{"formula": "EuGe2-type calcium disilicide", "xc": "revPBE", "V/N [Å³ per atom]": 21.9, "lab value": "volume 22.25 Å³/atom (diffraction)"}